Calculated properties

Within LDA, GeBi$_{2}$SeTe$_{3}$ [R3m] ((11$\bar{2}$0) plane strained biaxially by +1.2%) is found to have an energy relative to the unstrained structure of 2.175 meV per atom and a mean biaxial stress (tension positive) of 0.978 GPa.

the Ba-Ca-Au-Ag compound BaCaAu$_{2}$Ag$_{2}$ [P$\bar{3}$m1] (at a pressure of 4 GPa) was studied in LDA, where its V/N equals 22.3 Å³ per atom.

BaPtGaSn2 [I4mm] was studied in MS-B86bl, where its near-Fermi-level density of states (DOS, window half-width ≈ 0.2 eV) equals 0.340 states/eV per atom.

mercury rhodium nickel carbide (HgRh$_{2}$NiC) [P4/mmm] was studied in PBEsol, where its bulk modulus equals 235 GPa.

rhombohedral Sc4HgSb4S [R3m, No. 160] was studied in PBEsol (remark: without LO-TO splitting), where its highest phonon wavenumber at q = 0 (without LO–TO splitting) equals 374 1/cm.

Within r²SCAN, ReB2-type ruthenium diboride is found to have a formation energy of -0.30 eV/atom.

sodium barium arsenide (Na$_{4}$BaAs$_{2}$) [R$\bar{3}$m] was studied in HSE06, where its calculated band gap equals 1.20 eV.

Within PBEsol, CdZn$_{5}$S$_{4}$Se$_{2}$ [P3m1] (lattice fixed to that of MgZn$_{5}$S$_{4}$Se$_{2}$) (remark: without LO-TO splitting) is found to have a highest phonon wavenumber at q = 0 (without LO–TO splitting) of 339 1/cm.

Within TASK, scandium aluminum nitride (ScAl$_{3}$N$_{4}$) [Pm] is found to have a calculated band gap of 4.84 eV.

hafnium zirconium nitride (Hf$_{2}$Zr$_{2}$N$_{3}$) [I4/mmm] was studied in PBEsol, where its lowest ω$_{opt}$(Γ) (< 0 if imaginary) equals 151.8 1/cm, its phonon-limited basal-plane resistivity at 300 K equals 32.56 μΩ·cm, its phonon resistivity ρ$_{ph}$ parallel to c at T = 300 K equals 29.48 μΩ·cm, its electron-phonon coupling constant λ equals 0.537 and its electronic mean free path at T = 300 K equals 5.300 nm.

Within HSE06+D3(BJ), tantalum niobium tin sulfide (Ta$_{2}$NbSnS$_{8}$) [Pmm2] (lattice fixed to that of Ta$_{2}$NbVS$_{8}$) is found to have a near-Fermi-level density of states (DOS, window half-width ≈ 0.4 eV) of 0.375 states/eV per atom.

Within PET-MAD-S 1.6 (machine-learned potential), WP2 [C2/m] (+1.5% uniaxial strain along [100]) is found to have a V/N of 14.8 Å³ per atom. As measured, unstrained WP2 (C2/m) has a volume of 14.60 Å³/atom (diffraction).

the Zr-Au-Cd compound Zr$_{3}$Au$_{2}$Cd [P4/mmm] was studied in PET-OMat-S (machine-learned potential), where its elastic constant C$_{44}$ equals 58.25 GPa and its VRH Poisson's ratio equals 0.380.

ferroelectric lithium tantalate (uniaxial strain ∥ [0001]: +3%) was studied in LDA, where its energy relative to the unstrained structure equals 6.359 meV per atom and its applied uniaxial stress (σ > 0 for tension) equals 7.100 GPa.

Within B1WC, Pb4CdTe5 [R-3m] is found to have a calculated band gap of 0.95 eV.

Within PBEsol, Pb3CdSe2Te2 [R3m] is found to have an elastic constant C$_{13}$ of 41.47 GPa, an elastic constant C$_{33}$ of 71.30 GPa, an elastic constant C$_{44}$ of 27.00 GPa, a VRH Poisson's ratio of 0.325, a speed of sound (longitudinal, polycrystalline) of 3.123 km/s and a S-wave velocity of the polycrystalline material of 1.591 km/s.

palladium platinum silver sulfide (Pd$_{3}$PtAg$_{2}$S$_{6}$) [P$\bar{3}$m1] (at a pressure of 4 GPa) was studied in r²SCAN, where its lowest ω$_{opt}$(Γ) (< 0 if imaginary) equals 65.93 1/cm.

Within PET-MAD-S 1.6 (machine-learned potential), Ca$_{2}$Sn$_{2}$GeP [P4mm] is found to have an isotropic shear modulus μ (Hill approximation) of 20.12 GPa, a Young's modulus (Voigt–Reuss–Hill average) of 52.09 GPa, an elastic constant C$_{11}$ of 62.26 GPa, an elastic constant C$_{12}$ of 51.65 GPa, an elastic constant C$_{13}$ of 15.76 GPa and an elastic constant C$_{33}$ of 89.79 GPa.

Pd2CuSn4 [R-3m] was studied in HSE06, where its V/N equals 20.8 Å³ per atom.

Within AM05, HfV2N [P4/nmm] (remark: doubtful: it includes the strain energy of another functional's geometry) is found to have a formation energy of -1.02 eV/atom.

Within PBEsol, La$_{2}$SSeH$_{2}$ [P$\bar{3}$m1] is found to have a static dielectric constant of 14.6.

Within r²SCAN, barium strontium calcium oxide (Ba$_{2}$Sr$_{2}$CaO$_{5}$) [Cm] is found to have a V/N of 18.2 Å³ per atom.

Within PET-OMAD-S (machine-learned potential), CdSc$_{4}$P$_{4}$S [R3m] is found to have a formation energy of -0.89 eV/atom.

Within PET-OMat-S (machine-learned potential), the Pt-Au compound Pt$_{4}$Au [C2/m] is found to have a V/N of 16.0 Å³ per atom.